Simulation summary

DFT-LDA run on PbOs [P2_13] finished: polycrystalline P-wave velocity = 3.376 km/s, transverse sound velocity v_t of the polycrystalline aggregate = 1.238 km/s, Debye characteristic temperature from elastic data = 158.3 K
MACE-MPA-0 (machine-learned potential) run on ordered Zn0.25Cd0.75Se [P-43m] finished: polycrystalline P-wave velocity = 3.476 km/s, transverse sound velocity v_t of the polycrystalline aggregate = 1.698 km/s, Debye characteristic temperature from elastic data = 186.0 K
PET-OMat-S (machine-learned potential) run on inverse Heusler CoMn2Si finished: polycrystalline P-wave velocity = 7.051 km/s, transverse sound velocity v_t of the polycrystalline aggregate = 3.960 km/s, Debye characteristic temperature from elastic data = 587.3 K
PET-OMat-S (machine-learned potential) run on Mo3Te [Fm-3m] finished: polycrystalline P-wave velocity = 4.528 km/s, transverse sound velocity v_t of the polycrystalline aggregate = 1.570 km/s, Debye characteristic temperature from elastic data = 207.2 K
r2SCAN meta-GGA run on YIn3N4 [Pm-3m] finished: polycrystalline P-wave velocity = 6.454 km/s, transverse sound velocity v_t of the polycrystalline aggregate = 3.761 km/s, Debye characteristic temperature from elastic data = 524.9 K
GGA-PBE run on CrHfN2 [P4/mmm] finished: polycrystalline P-wave velocity = 6.677 km/s, transverse sound velocity v_t of the polycrystalline aggregate = 3.966 km/s, Debye characteristic temperature from elastic data = 594.8 K
GGA-PBE run on antiperovskite Sc3AlC [Pm-3m], on the lattice of Sc3GaC finished: polycrystalline P-wave velocity = 8.377 km/s, transverse sound velocity v_t of the polycrystalline aggregate = 5.218 km/s, Debye characteristic temperature from elastic data = 653.0 K
PET-OMat-S+D3(BJ) (machine-learned potential) run on cubic ZnS finished: polycrystalline P-wave velocity = 5.385 km/s, transverse sound velocity v_t of the polycrystalline aggregate = 2.822 km/s, Debye characteristic temperature from elastic data = 349.3 K [experimental value: longitudinal speed of sound = 5.398 km/s (295 K, Voigt-Reuss-Hill average of measured elastic constants), transverse speed of sound = 2.56 km/s (sphalerite), Debye temperature = 315 K (cubic, 300 K)]
EAM (force field) run on fcc Ni finished: polycrystalline P-wave velocity = 5.726 km/s, transverse sound velocity v_t of the polycrystalline aggregate = 3.064 km/s, Debye characteristic temperature from elastic data = 459.5 K [experimental value: longitudinal speed of sound = 5630 m/s (from measured elastic properties), transverse speed of sound = 3078 m/s (293 K, unmagnetized, hard), Debye temperature = 440 K (calorimetric)]
GFN1-xTB (tight binding) run on wurtzite SiGe [P63mc] finished: polycrystalline P-wave velocity = 5.913 km/s, transverse sound velocity v_t of the polycrystalline aggregate = 3.244 km/s, Debye characteristic temperature from elastic data = 377.7 K
MACE-MPA-0 (machine-learned potential) run on CaCNi3 [Pm-3m] finished: polycrystalline P-wave velocity = 5.738 km/s, transverse sound velocity v_t of the polycrystalline aggregate = 2.575 km/s, Debye characteristic temperature from elastic data = 373.9 K
PET-OMat-S (machine-learned potential) run on B2 AlRu [Pm-3m] finished: polycrystalline P-wave velocity = 6.419 km/s, transverse sound velocity v_t of the polycrystalline aggregate = 3.499 km/s, Debye characteristic temperature from elastic data = 487.1 K